Computed values

[PET-MAD-S 1.6 (machine-learned potential)] PbHgZn2Te4 (P3m1): cell volume per atom = 34.2 Å³ per atom
[r2SCAN+D3(BJ)] octafluoronaphthalene (C10F8), pressurized to 1.5 GPa (remark: doubtful): electron effective mass m* = 6.24 mₑ
[GLLB-SC] Al2PSb (I-42d): mh* (harmonic average over directions) = 0.383 mₑ
[LDA] Na2CsSb (Fm-3m): formation energy per atom = -0.50 eV per atom
[r2SCAN+D3(BJ)] SnZrSe2Te2 (P-3m1), -3% biaxial strain parallel to (0001): cell volume per atom = 27.8 Å³ per atom
[PBEsol] BiO2 (C2/c), +3% biaxial strain parallel to (001) (remark: doubtful): mh* (harmonic average over directions) = 1.793 mₑ
[rSCAN] Ni2Ge (P6_3/mmc), under uniaxial strain of +1.6% in the [11-20] direction: density of states within about 0.2 eV of the Fermi energy = 0.583 states/eV per atom
[PBEsol+D3(BJ)] SbGa3P4 (P3m1): cell volume per atom = 22.1 Å³ per atom
[HSE06+D3(BJ)] C34H28N4 (C2/m): calculated minimum direct band gap = 1.659 eV
[HSE06] Pd3MnLa2P4 (P-4m2) (remark: not the ground state): calculated band-gap energy = 0.00 eV
[r²SCAN] Ni4CoY2Si3 (P-4m2): cell volume per atom = 14.7 Å³ per atom
[PBEsol+SOC] GaNi2Ru (P4/mmm), lattice parameters set to FeNi2Ga values: density of states within about 0.2 eV of the Fermi energy = 1.245 states/eV per atom, largest absolute orbital contribution to an atom's magnetic moment = 0.014 μ_B
[PBEsol] La2IrIn8 (P4/mmm), +2% uniaxial strain along [110], other dimensions held: density of states within about 0.4 eV of the Fermi energy = 0.415 states/eV per atom, strain-induced change in total energy = 3.424 meV/atom, σ_uniaxial (tensile > 0) = 2.183 GPa
[HSE06] WAs2 (C2/m) (remark: doubtful: it includes the strain energy of another functional's geometry): formation energy per atom = -0.12 eV per atom
[SOGGA] AuCuNi5Ir (Immm): calculated band-gap energy = 0.00 eV
[WC] Cr2Cu2Pb2TeS5 (Pm): maximum local spin moment = 3.168 μ_B
[HSE03] Cs2Hg2Te3 (C2/m), +3% shear strain between [100] and [010]: calculated minimum direct band gap = 0.806 eV
[HSE06] ZrHfBa2F12 (C222), +1.5% biaxial strain in (100), no Poisson relaxation: calculated band-gap energy = 8.75 eV
[HSE03] Ir3Fe (I4/mmm): density of states within about 0.2 eV of the Fermi energy = 0.489 states/eV per atom, spin polarization around the Fermi energy = -1.65 %, maximum local spin moment = 3.564 μ_B
[PET-OMat-S (machine-learned potential)] CrSb2 (Pnn2), under uniaxial strain of -1% in the [100] direction: cell volume per atom = 23.7 Å³ per atom [experiment: unstrained CrSb2 (Pnnm): volume 22.59 Å³/atom (diffraction)]
[PBEsol] B1 PuSb, +2.25% biaxial strain in (001), no Poisson relaxation: density of states within about 0.2 eV of the Fermi energy = 4.362 states/eV per atom, avg. Fermi velocity vF = 0.651 10⁵ m/s, spin polarization around the Fermi energy = 97.63 %, maximum local spin moment = 5.032 μ_B, strain-induced change in total energy = 15.95 meV/atom, mean in-plane stress σ∥ (positive = tensile) = 3.658 GPa [experiment: unstrained PuSb (Fm-3m): ordered moment 0.75 μB (single crystal, for Pu, neutron diffraction)]
[HSE06] SnCdSTe (P1) (remark: doubtful: it includes the strain energy of another functional's geometry): energy relative to the P21/m ordering = -16.00 meV/atom
[r²SCAN] Bi4LiSb3O14 (C2/c) (remark: without LO-TO splitting): ω_max(Γ) = 760 cm^-1
[PET-OMat-S (machine-learned potential)] AlGa3PAs3 (Pmm2), under uniaxial strain of -3% in the [100] direction: cell volume per atom = 22.6 Å³ per atom